{"formula": "B6NP5", "sg": "P31m", "xc": "PET-MAD-S 1.6 (machine-learned potential)", "heat of formation [eV per atom]": -0.43}
{"formula": "BaSrCuO3", "sg": "C2/m", "xc": "MACE-MPA-0 (machine-learned potential)", "heat of formation [eV per atom]": -2.13}
{"formula": "AuCuSn2", "sg": "Imm2", "xc": "PBEsol", "heat of formation [eV per atom]": -0.14}
{"formula": "GeSi3Sn2", "sg": "Imm2", "xc": "PBE", "remark": "doubtful: it includes the strain energy of another functional's geometry", "heat of formation [eV per atom]": 0.13}
{"formula": "Hf5N6Zr", "sg": "C2/m", "xc": "revPBE", "remark": "doubtful: it includes the strain energy of another functional's geometry", "heat of formation [eV per atom]": -1.76}
{"formula": "NiSi (nickel monosilicide)", "sg": "Pmmn", "xc": "PBEsol", "heat of formation [eV per atom]": -0.55, "lab value": "NiSi (Pnma): formation enthalpy -89.9 kJ/mol (298 K)"}
{"formula": "CNScTi", "sg": "R3m", "xc": "PET-OMAD-S (machine-learned potential)", "heat of formation [eV per atom]": -1.39}
{"formula": "cubic strontium disilicide", "xc": "PBE", "heat of formation [eV per atom]": -0.36, "lab value": "SrSi2 (I41/amd): formation enthalpy -120.9 kJ/mol, or -0.4177 eV/atom (298 K, Knudsen effusion mass spectrometry and weight loss)"}
{"formula": "C3Ge5", "sg": "P-43m", "xc": "LDA", "heat of formation [eV per atom]": 0.61}
{"formula": "AlGaNP", "sg": "Cm", "xc": "PET-OMAD-S (machine-learned potential)", "heat of formation [eV per atom]": -0.56}
{"formula": "cation-ordered wurtzite N4WZn3", "xc": "rev-vdW-DF2", "heat of formation [eV per atom]": -0.43}
{"formula": "CHf2O", "sg": "R-3m", "xc": "r2SCAN", "remark": "doubtful: it includes the strain energy of another functional's geometry", "heat of formation [eV per atom]": -1.91}
{"formula": "Al4MoTi", "sg": "C2/m", "xc": "r2SCAN", "heat of formation [eV per atom]": -0.36}
{"formula": "HfSi2Ti", "sg": "Pmn2_1", "xc": "PET-OMat-S (machine-learned potential)", "heat of formation [eV per atom]": -0.78}
{"formula": "TiHfCN", "sg": "P4mm", "xc": "r2SCAN", "heat of formation [eV per atom]": -1.57}
{"formula": "In2N7Sc5", "sg": "C2/m", "xc": "PBEsol", "heat of formation [eV per atom]": -1.41}
{"formula": "GeMg4N8SiSn2", "sg": "P1", "xc": "LDA", "remark": "doubtful: it includes the strain energy of another functional's geometry", "heat of formation [eV per atom]": -0.93}
{"formula": "Bi2Cl5F", "sg": "I4/mmm", "xc": "r2SCAN", "heat of formation [eV per atom]": -1.27}
{"formula": "HfTiN2BrCl", "sg": "Pm", "xc": "LDA", "remark": "doubtful: it includes the strain energy of another functional's geometry", "heat of formation [eV per atom]": -1.92}
{"formula": "Ge4S2SeTe", "sg": "Pm", "xc": "LDA", "remark": "doubtful: it includes the strain energy of another functional's geometry", "heat of formation [eV per atom]": -0.22}
{"formula": "AlAs6GaIn4", "sg": "Cm", "xc": "PBEsol", "heat of formation [eV per atom]": -0.25}
{"formula": "Li8SSe3", "sg": "Pm-3m", "xc": "MACE-MPA-0 (machine-learned potential)", "heat of formation [eV per atom]": -1.28}
{"formula": "Hf3Nb5C7N", "sg": "Amm2", "xc": "PBE", "heat of formation [eV per atom]": -0.87}
{"formula": "MoS6TiW", "sg": "Cm", "xc": "PBE+D3(BJ)", "heat of formation [eV per atom]": -1.05}